{"compound": "LiAgAlInS4", "space_group": "I-4", "system": "+0.75% shear strain between [001] and [100]", "method": "evGW0@r2SCAN", "theoretical direct gap Eg,dir [eV]": 3.507}
{"compound": "BaSrTe2O8", "space_group": "P-3m1", "method": "DFT-PBEsol", "formation enthalpy [eV per atom]": -1.7}
{"compound": "Na3TeF", "space_group": "Pm-3m", "system": "+0.5% biaxial strain in the (001) plane", "method": "revTPSS", "atomic volume [Å³/atom]": 21}
{"compound": "Pb3Sn2HgS6", "space_group": "C2/m", "method": "PET-MAD-S 1.6 (machine-learned potential)", "remark": "without LO-TO splitting", "maximum zone-center phonon frequency (no LO-TO splitting) [cm⁻¹]": 295}
{"compound": "In3Ga3P5As", "space_group": "P3m1", "system": "+2% uniaxial strain along [1-100]", "method": "PET-MAD-S 1.6 (machine-learned potential)", "elastic strain energy [meV atom⁻¹]": 2.887, "stress along the uniaxial loading direction (positive for tension) [GPa]": 1.965}
{"compound": "CoPd2PtSe6", "space_group": "R-3", "method": "hybrid DFT (HSE06)", "theoretical bandgap energy [eV]": 0.0}
{"compound": "Ta2RuAl3", "space_group": "P6_3/mmc", "method": "DFT-PBEsol", "formation enthalpy [eV per atom]": -0.4}
{"compound": "ZrHfCrC", "space_group": "P-6m2", "method": "SevenNet-l3i5 (machine-learned potential)", "atomic volume [Å³/atom]": 16}
{"compound": "BaPbZr2O6", "space_group": "Amm2", "method": "revTPSS", "atomic volume [Å³/atom]": 15}
{"compound": "α-Bi2O3", "system": "+4.5% biaxial strain in the (001) plane", "experimental value": "Bi2O3 (alpha, monoclinic, P21/c): a = 5.849, b = 8.164, c = 7.504 Å (300 K, synchrotron powder XRD, on the paper's own axes); unstrained Bi2O3 (bismite, P21/c): density 9 g/cm³", "method": "DFT (r2SCAN)", "unit-cell edge length a [Å]": 6.146, "b lattice parameter [Å]": 8.549, "length of lattice vector c [Å]": 7.442, "crystallographic density Dx [g/cm^3]": 8.694, "average nearest-neighbor distance [Å]": 2.152, "shortest bond length from Bi to its first coordination sphere [Å]": 2.121}
{"compound": "Co3BiO8", "space_group": "R-3m", "system": "at 20 GPa", "method": "DFT-PBEsol", "N(E) within ~0.4 eV of EF [states/eV per atom]": 0.714, "degree of spin polarisation around EF [%]": -61.74, "largest local spin magnetic moment μ_spin [Bohr magnetons]": 0.510}
{"compound": "KRbLa2O4", "space_group": "P-6m2", "method": "DFT (r2SCAN)", "atomic volume [Å³/atom]": 19}
{"compound": "SnHgZnTe3", "space_group": "I4mm", "system": "at 1 GPa", "method": "hybrid DFT (HSE06)", "N(E) within ~0.2 eV of EF [states/eV per atom]": 0.272}
{"compound": "Fe2In3", "space_group": "P-3m1", "system": "+2% biaxial strain in the (0001) plane", "method": "DFT-PBEsol", "magnetic moment per atom [Bohr magnetons per atom]": 0.9}
{"compound": "PbMn6Te7", "space_group": "R3m", "method": "DFT-PBEsol", "remark": "doubtful", "atomic volume [Å³/atom]": 32}
{"compound": "PtLi7", "space_group": "Fm-3m", "system": "+3% biaxial strain in the (001) plane, other dimensions held", "method": "DFT (LDA)", "remark": "doubtful: the k-mesh, or the interpolation on it, may be too coarse", "N(E) within ~0.2 eV of EF [states/eV per atom]": 0.361}